Within PBEsol, HfGe in Fm-3m is found to have a volume of 19.3 Å³ per atom. MgCdHgSe3 in P3m1 was studied in LDA, where its electron effective mass equals 0.04 mₑ. Within MACE-MPA-0 (machine-learned potential), ScZrTaV in Pmm2 is found to have a volume of 19.0 Å³ per atom. wurtzite CuCl was studied in GFN1-xTB (tight binding), where its volume equals 20.9 Å³ per atom. Measurements on it find a volume of 21.25 Å³/atom (diffraction). HfWO5 in Pmm2 (+2% biaxial strain in the (001) plane) was studied in r2SCAN, where its volume equals 14.6 Å³ per atom. Within r2SCAN, NiPdGeSi in Pmn21 is found to have an electronic DOS in a window of about ±0.2 eV centered on the Fermi energy of 0.292 states/eV per atom. Within PBEsol+U, Ba3CdP2O in P4/mmm (on the lattice of Ba3ZnP2O) (remark: doubtful) is found to have an electron effective mass of 0.51 mₑ. CdCoO2 in R-3m (-1.2% biaxial strain in the (11-20) plane) was studied in PBEsol, where its theoretical band-gap energy equals 0.00 eV. NiS in P4/nmm was studied in PBE+D3(BJ), where its product of resistivity and electron mean free path in the ab plane equals 5.859 10⁻¹⁶ Ω m² and its ρλ along the c-axis equals 24.95 10⁻¹⁶ Ω m². Within r2SCAN, HfZr2TiO8 in I-4 (+2% uniaxial strain along [110], other dimensions held) is found to have a theoretical band-gap energy of 3.74 eV. NbGeO4 in Cmmm was studied in PBE, where its formation energy equals -2.06 eV atom⁻¹. Within AM05, Mg2SSe in P-4m2 (remark: doubtful) is found to have a reciprocal of the direction-averaged inverse hole effective mass of 0.643 mₑ. Hf4SnGeSi2O16 in P-4m2 was studied in HSE06@PBE, where its theoretical smallest valence-to-conduction band gap at the same k-point equals 5.611 eV. Zr3Ag3Hg2 in Pmm2 (at 8 GPa) was studied in PBE, where its volume equals 19.0 Å³ per atom. Within PBEsol, TiGeO4 in Cmmm is found to have a lowest zone-center optical phonon frequency (negative if imaginary) of 111.0 cm⁻¹. Within PBEsol, ScCu2GaO4 in P-3m1 (+3% biaxial strain in the (0001) plane, other dimensions held) (remark: doubtful) is found to have a reciprocal of the direction-averaged inverse hole effective mass of 2.782 mₑ. Within LDA, 2H-SnS2 in P-3m1 (-1% biaxial strain in the (0001) plane) is found to have a volume of 21.5 Å³ per atom. Within r2SCAN, Ge8S3Se2Te3 in C2/m (at 1.5 GPa) is found to have a volume of 22.6 Å³ per atom. GeSc2Te4 in I-4m2 was studied in LDA, where its density ρ equals 5.853 g/cc, its average nearest-neighbor distance equals 2.861 angstrom, its lattice parameter a equals 5.776 angstrom, its unit-cell edge length c equals 11.44 angstrom and its mean distance between the scandium site and the 6 closest atoms equals 2.878 angstrom. Within PBEsol, NiCu8Sb3 in I-4m2 (+0.5% uniaxial strain along [001]) is found to have a lattice parameter a of 3.817 angstrom, a unit-cell edge length c of 23.06 angstrom, a density ρ of 9.214 g/cc, an average nearest-neighbor distance of 2.680 angstrom, a shortest Sb–neighbor distance in the first coordination shell of 2.649 angstrom and a longest Sb–X distance (X = first-shell neighbor) of 2.742 angstrom. Within PBEsol, BaGeO3 in Amm2 is found to have an electron effective mass of 0.23 mₑ. CdHgZnS3 in P3m1 was studied in PBE (remark: doubtful: the pseudopotential, basis or grid may have caused an error; without LO-TO splitting), where its maximum zone-center phonon frequency (no LO-TO splitting) equals 308 cm⁻¹. Within GFN1-xTB (tight binding), Sn5Ge4Si in R3m is found to have a bulk modulus B_0 of 61 GPa. Within PBEsol, Sr2LaNbO6 in Pmm2 (+3% biaxial strain in the (001) plane) is found to have a lattice parameter a of 4.113 angstrom, a cell length b of 8.067 angstrom, a unit-cell edge length c of 5.229 angstrom, a density ρ of 4.815 g/cc, an average nearest-neighbor distance of 2.097 angstrom and a shortest O–neighbor distance in the first coordination shell of 1.819 angstrom.